formula & space group & case & functional & remark & highest zone-center phonon [cm-1] & measured \\
\hline
Mg$_2$YZn$_3$ & P4/mmm & - & DFT-PBEsol & without LO-TO splitting & 238 & - \\
ScCoFeGe2 & I-4m2 & -0.75% biaxial strain in the (001) plane & hybrid DFT (HSE06) & without LO-TO splitting & 368 & - \\
Hf$_4$ZnSnO$_2$ & P$\bar{6}$m2 & - & DFT-PBEsol & without LO-TO splitting & 415 & - \\
AuGaTe$_2$ & P1 & -1% biaxial strain in the (001) plane & rVV10 & without LO-TO splitting & 220 & - \\
InGa2AlP4 & P-42m & +0.5% biaxial strain in the (001) plane & DFT-PBEsol & without LO-TO splitting & 418 & - \\
LaNiP & I4$_1$md & - & DFT (r2SCAN) & without LO-TO splitting & 314 & - \\
KNa$_2$Au$_3$P$_2$ & R$\bar{3}$m & - & hybrid DFT (HSE06) & without LO-TO splitting & 359 & - \\
Ti$_4$RhPd & P4/mmm & - & DFT-PBEsol & without LO-TO splitting & 324 & - \\
VWRhNi & Pmmm & on the lattice of VWRhPt & DFT (r2SCAN) & without LO-TO splitting & 217 & - \\
La$_2$PdIrMg$_4$ & Amm2 & - & DFT (r2SCAN) & without LO-TO splitting & 264 & - \\
Hf2Pt3 & I4/mmm & - & PET-OMat-S (machine-learned potential) & without LO-TO splitting & 163 & - \\
Ti$_6$N & P$\bar{3}$1m & +0.5% biaxial strain in the (0001) plane & DFT-PBEsol & without LO-TO splitting & 573 & - \\
LiGeP & P3m1 & - & PET-MAD-S 1.6+D3(BJ) (machine-learned potential) & without LO-TO splitting & 374 & - \\
tetragonal zircon BiVO$_4$ & I4$_1$/amd & +1.6% uniaxial strain along [100] & DFT (r2SCAN) & without LO-TO splitting & 871 & unstrained BiVO4 (I41/amd): highest zone-centre phonon = 858 cm⁻¹ (Raman) \\
BeZn$_3$Te$_4$ & P$\bar{4}$m2 & - & r2SCAN+D3(BJ) & without LO-TO splitting & 464 & - \\
Ca2AuBi & Fm-3m & -2.25% biaxial strain in the (001) plane & DFT (r2SCAN) & without LO-TO splitting & 187 & - \\
RbICl2 & P63/mmc & - & hybrid DFT (HSE06) & without LO-TO splitting & 283 & - \\
CaSn$_2$S$_3$ & I4/mmm & - & DFT (LDA) & without LO-TO splitting & 228 & - \\
TaNiSi & F-43m & at 15 GPa & DFT-PBEsol & without LO-TO splitting & 349 & - \\
TiMo$_2$Si$_2$C$_5$ & R3m & -2% biaxial strain in the (0001) plane & DFT (r2SCAN) & without LO-TO splitting & 799 & - \\
TiNb$_2$Al$_9$ & Fmmm & at 10 GPa & hybrid DFT (HSE06) & without LO-TO splitting & 426 & - \\
Mg$_2$Rh$_3$In & Cmmm & -2.25% uniaxial strain along [100] & PET-OMat-S (machine-learned potential) & without LO-TO splitting & 303 & - \\
B19 MoRh & Pmma & +1.5% shear strain between [100] and [001] & PET-MAD-S 1.6 (machine-learned potential) & without LO-TO splitting & 219 & - \\
In$_2$Al$_2$As$_3$Sb & Amm2 & - & PET-OMAD-S (machine-learned potential) & without LO-TO splitting & 332 & - \\